DFT results

## Mg6GeO8 in Fm-3m
PET-OMat-S (machine-learned potential) results
volume: 10.2 Å³/atom

## MgRbAsBr5Cl in P1
DFT (PBEsol) results
volume: 33.5 Å³/atom

## Ir2In2B in Immm, at 4.5 GPa
MACE-MPA-0 (machine-learned potential) results
volume: 15.8 Å³/atom

## zinc oxide (ZnO) in P3m1, -1.2% biaxial strain in the (0001) plane
HSE06 hybrid DFT results
volume: 11.8 Å³/atom
experiment: unstrained ZnO (P63mc): volume 11.90 Å³/atom (293 K, diffraction)

## Ru2Pt in P63/mmc
DFT (PBEsol) results
volume: 13.9 Å³/atom

## α-magnesium sesquicarbide
rev-vdW-DF2 results
volume: 12.7 Å³/atom

## Cu2MgSiSeTe3 in Cm
r2SCAN meta-GGA results
volume: 26.2 Å³/atom

## Cd2Hg2ZnS5 in I-4m2, -1.5% biaxial strain in the (001) plane
HSE06 hybrid DFT results
volume: 24.2 Å³/atom

## AgIn2AsS2 in I-4m2
SOGGA11 results
volume: 28.1 Å³/atom

## InB3P2Sb2 in P3m1
r2SCAN+D3(BJ)-ATM results
volume: 17.9 Å³/atom

## NiNbGe in I4/mmm
MACE-MPA-0 (machine-learned potential) results
volume: 14.4 Å³/atom

## CuAu-ordered GaAlAs2 in P-4m2
PET-MAD-S 1.6 (machine-learned potential) results
volume: 22.9 Å³/atom

## ordered Hg0.8Zn0.2Se0.2Te0.8 in R3m
N12 results
volume: 32.8 Å³/atom

## Sn2MoHfS8 in C2/m, +1.5% biaxial strain in the (010) plane
DFT (PBEsol) results
volume: 22.8 Å³/atom

## ScInRb2S4 in P-3m1
r2SCAN meta-GGA results
volume: 24.8 Å³/atom

## Ga2Fe4VTa in I4/mmm
r2SCAN meta-GGA results
volume: 12.1 Å³/atom